DFT results

1. ScTaGaAl, (110) film, about 7 Å thick (on the ordered crystal's own axes): DFT-LDA calculated Eg 0.00 eV
2. Na8HfO6 in R-3, #148: HSE06 hybrid DFT calculated Eg 4.17 eV
3. 2H-AlP: HSE06 hybrid DFT calculated Eg 2.70 eV; vs lab value: AlP (F-43m): band gap 2.45 eV (300 K, indirect)
4. AlGaS3 in R3c: DFT (PBE) calculated Eg 1.43 eV
5. TiO2 in Pnma, #62: r2SCAN meta-GGA calculated Eg 3.39 eV; vs lab value: TiO2 (tetragonal): band gap 3.05 eV
6. Al2TeSe in P-6m2: GW (G0W0 from PBE) calculated Eg 1.57 eV
7. In2Sb2Se3Te3 in Cm, #8: PBE+D3 calculated Eg 0.19 eV
8. CsScBr2Cl in P4/mmm, #123: WC+SOC calculated Eg 0.00 eV
9. Ga6Te2SeS3, atomically thin sheet: HSE06@PBE calculated Eg 2.18 eV
10. Nb in Im-3m, (001) surface, 4.9 Å film: DFT (PBEsol) calculated Eg 0.00 eV; vs lab value: bulk Nb (Im-3m): band gap 0 eV (a metal, no gap)
11. CrTaO4 in I41md, #109, (110) slab, 7.0 Å film: DFT (PBEsol) calculated Eg 0.72 eV; vs lab value: bulk CrTaO4 (alloy, P42/mnm): band gap 2.82 eV (UV-vis diffuse reflectance)
12. Cs7RbPb2Cl12 in R32: HSE06@PBE calculated Eg 5.34 eV
13. HfSiC2 in R3m, #160, (11-20) slab, 8.2 Å film: DFT (PBEsol) calculated Eg 0.74 eV
14. akimotoite (MgSiO3): HSE06 hybrid DFT calculated Eg 8.03 eV; vs lab value: MgSiO3 (enstatite, Pbca): band gap 8.8 eV (300 K, normal-incidence specular reflectance)
15. AlCl3, atomically thin sheet: r2SCAN meta-GGA calculated Eg 6.31 eV
16. Zn2CdHgSe4 in P-42m, #111: DFT (PBEsol) calculated Eg 0.46 eV